Task: estimate the BLYP result for orthorhombic CsLu7S11 in Cmce.
Answer: E_form -2.10 eV per atom

Task: estimate the r2SCAN meta-GGA result for monoclinic potassium triborate (KB3O5) in P21/c.
Answer: volume 12.0 A^3/atom

Q: What does r2SCAN+D4 give for defect chalcopyrite cadmium thiogallate in I-4?
A: The calculated smallest direct band-gap energy Eg,dir is 2.80 eV.
In experiments on it, the smallest direct gap is 3.25 eV (thiogallate, 300 K, forbidden transition, optical).

Q: What does DD-RSH-CAM with spin-orbit coupling give for B2 cesium chloride (on the r2SCAN+rVV10 structure)?
A: The calculated bandgap energy is 8.56 eV.
Experiment gives it a band gap of 8.2 eV.

Q: What does DFT-LDA give for cubic Al20LaV2 in Fd-3m?
A: The magnetization M is 0.00 μ_B/atom.

Task: estimate the r2SCAN+D3 result for rhombohedral manganese bismuth telluride (Bi2MnTe4) in R-3m (remark: D3 may have made this false).
Answer: cell parameter a 4.307 Å and c 41.698 Å
In experiments on Bi2MnTe4 (R-3m), a = 4.334, c = 40.931 Å (room-temperature powder XRD).

Q: What does PBE0 give for bixbyite indium oxide in Ia-3?
A: The cell parameter a is 10.136 Å.
As measured, it has a = 10.117 Å (cubic bixbyite, single crystal, flux-grown).

Task: estimate the vdW-DF3-opt2 result for cubic gadolinium hexaboride (GdB6) in Pm-3m.
Answer: cell parameter a 4.098 Å
In the lab, it shows a = 4.13 Å (CaB6 type (D21)).

Q: What does HSE06 hybrid DFT give for K2FeGe3Se8 in P21?
A: The magnetization M is 0.00 μ_B/atom.

Q: What does DFT (PBE) give for cubic niobium carbide?
A: The E_form is -0.54 eV per atom.
Experimentally, NbC (Fm-3m) has a formation enthalpy of -138.9 kJ/mol (298 K).

Task: estimate the revPBE result for double perovskite AgBr6Cs2Tl.
Answer: volume 38.5 A^3/atom

Q: What does BLYP give for cubic sodium chlorate?
A: The volume is 15.5 A^3/atom.
As measured, NaClO3 (P213) has a volume of 14.05 Å³/atom (diffraction).